CsAu<sub>3</sub>SbCl [P3m1, No. 156]
functional: PET-MAD-S 1.6+D3(BJ) (machine-learned potential)
remark: doubtful: it relaxed to a cell whose proportions differ from the given one's by over 8%
bulk modulus B: 20 GPa

Hg4ZnS5 [R3m]
functional: Stillinger-Weber (force field)
bulk modulus B: 77 GPa

Cd<sub>2</sub>HgZn<sub>3</sub>Te<sub>6</sub> [P3m1, No. 156]
functional: MACE-MPA-0+D3(BJ) (machine-learned potential)
bulk modulus B: 46 GPa

Zr<sub>2</sub>CTl [P6<sub>3</sub>/mmc, No. 194]
functional: r2SCAN
bulk modulus B: 125 GPa

GaAlAsSb [I2<sub>1</sub>2<sub>1</sub>2<sub>1</sub>, No. 24]
functional: LDA
bulk modulus B: 64 GPa

Ca<sub>2</sub>ZnO<sub>2</sub>Cl<sub>2</sub> [I4/mmm, No. 139]
functional: SevenNet-0 (machine-learned potential)
bulk modulus B: 63 GPa

BeCd2HgSe4 [Pmm2]
functional: PBEsol
bulk modulus B: 56 GPa

ordered Ta<sub>0.5</sub>Nb<sub>0.5</sub>C [P4/mmm, No. 123]
functional: PET-OMat-S (machine-learned potential)
bulk modulus B: 300 GPa

AuInAl [F-43m, No. 216]
functional: PBE
bulk modulus B: 77 GPa

GaAlPSb [I2<sub>1</sub>2<sub>1</sub>2<sub>1</sub>, No. 24]
functional: SevenNet-0+D3(BJ) (machine-learned potential)
bulk modulus B: 67 GPa

RuCu<sub>3</sub> [P-6m2, No. 187]
functional: MACE-MPA-0 (machine-learned potential)
bulk modulus B: 159 GPa

ThVB<sub>4</sub> [Cmmm, No. 65]
functional: PET-MAD-S 1.6 (machine-learned potential)
bulk modulus B: 183 GPa

HfZrW<sub>2</sub>Mo<sub>2</sub> [Imm2, No. 44]
functional: PET-OMAD-S (machine-learned potential)
bulk modulus B: 197 GPa

YAlO3 [R3]
functional: MACE-MPA-0 (machine-learned potential)
bulk modulus B: 151 GPa
expt.: YAlO3 (Pnma): bulk modulus 192 GPa (isothermal equation of state from diffraction to 8.8 GPa)

spinel Hf<sub>3</sub>N<sub>4</sub>
functional: MACE-MPA-0 (machine-learned potential)
bulk modulus B: 200 GPa
expt.: Hf3N4 (phase not stated): bulk modulus 227 GPa

PtPdNi<sub>2</sub>Ge<sub>4</sub> [Pm, No. 6]
functional: PET-OMat-S (machine-learned potential)
bulk modulus B: 124 GPa

rock salt RbF [Fm-3m, No. 225]
functional: LDA
bulk modulus B: 38 GPa
expt.: bulk modulus 26.2 GPa (rocksalt, 293 K)

In4TeSeS2 [P3m1]
functional: MACE-MPA-0+D3(BJ) (machine-learned potential)
bulk modulus B: 25 GPa

H<sub>12</sub>CrAs<sub>4</sub>Cl<sub>2</sub>I [C2/m, No. 12]
functional: PET-OMat-S (machine-learned potential)
remark: doubtful: it relaxed to a cell whose proportions differ from the given one's by over 8%
bulk modulus B: 6 GPa

InC [Fm-3m]
functional: MACE-MPA-0 (machine-learned potential)
bulk modulus B: 100 GPa

Fe<sub>2</sub>CoNi<sub>5</sub> [P4/mmm, No. 123]
functional: PET-OMat-S (machine-learned potential)
bulk modulus B: 178 GPa

Sb [Pm-3m, No. 221]
functional: r²SCAN+D4
bulk modulus B: 66 GPa
expt.: Sb (rhombohedral, R-3m): bulk modulus 38.2 GPa

LiI [Fm-3m]
functional: PBE
bulk modulus B: 19 GPa
expt.: bulk modulus 18.8 GPa (NaCl type)

rock salt SnS [Fm-3m, No. 225]
functional: AM05
bulk modulus B: 60 GPa
expt.: SnS (alpha): bulk modulus 36.6 GPa